Calculated properties

* CuAuF₄ (space group C2/m): r2SCAN+rVV10 net magnetic moment μ 0.00 Bohr magnetons per atom
* Ga₃AlN₂Sb₂ (space group Pmm2): DFT (PBEsol) (remark: without LO-TO splitting) highest phonon wavenumber at q = 0 (without LO–TO splitting) 699 1/cm
* magnesium sulfide (space group P4₂/mnm): v2-sregTM calculated direct gap E_g,dir 3.685 eV
* CsCl-type cobalt monosilicide, +1% [001] uniaxial strain, lateral dimensions fixed: PBEsol+DMFT max. long-lived d moment (PM state) 0.259 Bohr magnetons, largest instantaneous d-shell magnetic moment 1.315 Bohr magnetons, mass enhancement factor 1.449
* Ga₃Al₂BAs₆ (space group P3m1), +1.6% biaxial strain parallel to (0001): hybrid DFT (HSE06) (remark: without LO-TO splitting) highest phonon wavenumber at q = 0 (without LO–TO splitting) 652 1/cm
* CsNaS (space group P4/nmm): GW (G0W0@PBEsol) calculated band gap 4.13 eV
* sulfuryl chloride (space group Fdd2): vdW-DF-cx volume 21.3 A^3/atom
* B2 PdAl (space group Pm3̄m), [110], [001] shear strain component = +2.25%: DFT (r2SCAN) electronic DOS in a window of about ±0.2 eV centered on the Fermi energy 0.298 states/eV per atom, mean magnitude of the group velocity on the Fermi surface 10.99 10⁵ m/s, energy relative to the unstrained structure 2.132 meV/atom, tangential stress 2.176 GPa
* Al2TeSe4 (space group I4/m): TASK directional harmonic mean hole mass ⟨1/m_h*⟩⁻¹ 1.100 m_0
* NbWMo₃ (space group Cmcm): DFT (r2SCAN) volume 16.1 A^3/atom
* Zn6S3Se2Te (space group P-4m2): Stillinger-Weber (force field) volume 22.5 A^3/atom
* Sn₅PbSiO₈ (space group Imm2): DFT (r2SCAN) electron effective mass m* 0.49 m_0
* Li₃Ba₂SrP₃ (space group R32): GAM ΔE_f -0.47 eV/atom
* dinickel boride (space group I4/mcm): MS1 volume 8.5 A^3/atom; vs measured: volume 8.82 Å³/atom (diffraction)
* Pd₂B (space group Pnnm): DFT (PBEsol) electronic DOS in a window of about ±0.4 eV centered on the Fermi energy 0.267 states/eV per atom
* LaMgAg₂In₂ (space group P3̄m1): DFT (r2SCAN) basal-plane ρ_e-ph at 300 K 29.66 uOhm cm, c-axis electron-phonon resistivity at 300 K 47.61 uOhm cm, λ_e-ph 0.651, electron MFP at 300 K 4.682 nm
* In₂Ga₂As₃Sb (space group P3m1), -0.5% biaxial strain parallel to (0001): DFT (PBEsol) (remark: without LO-TO splitting) highest phonon wavenumber at q = 0 (without LO–TO splitting) 245 1/cm
* Zn₃Y₆Al₂In (space group Immm): hybrid DFT (HSE06) electronic DOS in a window of about ±0.4 eV centered on the Fermi energy 0.459 states/eV per atom
* HfSi₂GeO₈ (space group Cmmm): DFT (PBEsol) static dielectric constant 19.3
* Sr2Ca2SiGeO8 (space group C2): HSE06+BSE real part of the complex refractive index at 589 nm with excitonic effects 1.840
* Pd₂CuSn₄ (space group R3̄m), +1.6% biaxial strain parallel to (101̄0): HSE12 electronic DOS in a window of about ±0.2 eV centered on the Fermi energy 0.275 states/eV per atom, energy relative to the unstrained structure 4.110 meV/atom, avg. in-plane stress (+ = tension) 1.980 GPa
* SnPbGe₄ (space group Imm2): hybrid DFT (HSE06) volume 27.5 A^3/atom
* CrPdFe₂Ni₂ (space group Imm2): AM05 (remark: not the ground state) net magnetic moment μ 1.70 Bohr magnetons per atom
* Cu₂InAlTe₂Se₂ (space group P1): hybrid DFT (HSE06) ΔE_f -0.57 eV/atom